Within r²SCAN+SOC, hexagonal Au-Cu-Sn compound Au3Cu3Sn2 (P-6m2, no. 187) is found to have a calculated band gap of 0.00 eV. Within HSE06, SiGe (R-3m) (+2% biaxial strain in the (10-10) plane) is found to have a calculated band gap of 0.75 eV. When Si0.5Ge0.5 (alloy, amorphous) is measured, the optical gap is 1.45 eV (film, hydrogenated a-Si,Ge:H, about 50 at.% Ge, glow discharge, Tauc plot). CuPt-ordered GaAlAs2 (R3m) (-2.25% uniaxial strain along [0001], other dimensions held) was studied in PBE, where its calculated band gap equals 0.90 eV. monoclinic GeSiAs2O (Cc, no. 9) (-3.6% (100) biaxial strain, out-of-plane dimension fixed) was studied in PBEsol, where its calculated band gap equals 0.42 eV. Within PBE+D2, monoclinic manganese(II) chloride (C2/m, no. 12) is found to have a calculated band gap of 1.89 eV. GaAlSb2 (Cm) (+3.6% uniaxial strain along [100]) was studied in HSE06@PBE, where its calculated band gap equals 1.02 eV. hexagonal titanium molybdenum germanide (TiMoGe2) (P-6m2, no. 187) was studied in r²SCAN, where its calculated band gap equals 0.00 eV. Within PBE+D4, tetragonal In2CO (P4/mmm, no. 123) is found to have a calculated band gap of 0.00 eV. Within PBE, ZnFe2Se4 (Fd-3m) (spins alternating (001) planes) is found to have a calculated band gap of 0.00 eV. Within B3LYP, ZrO2 (P42/nmc) is found to have a calculated band gap of 6.05 eV. Experiment gives it a band gap of 5.8 eV (tetragonal). orthorhombic indium aluminum phosphide (In4AlP5) (Imm2, no. 44) (P = 6 GPa) was studied in HSE06@PBE, where its calculated band gap equals 2.04 eV. Experiment gives Al0.2In0.8P (P63mc) a band gap of 1.8 eV (nanostructure, 300 K, broad cathodoluminescence peak assigned to the shell). Within PBE0@PBE, wurtzite silicon carbide is found to have a calculated band gap of 3.84 eV. As measured, it has a band gap of 3.2 eV (2H). Within HSE06, tetragonal cesium rubidium lead iodide (CsRbPb2I6) (P4/mmm, no. 123) (P = 3 GPa) is found to have a calculated band gap of 1.37 eV. MgCdZn2Si2O8 (C2) was studied in LDA, where its calculated band gap equals 2.54 eV. Within LDA, Pb6SnSe7 (I4/mmm) (remark: doubtful: the gap is so narrow that the bands may be crossed or inverted) is found to have a calculated band gap of 0.10 eV. Bi2O2Se (I4/mmm) was studied in PBEsol, where its calculated band gap equals 0.43 eV.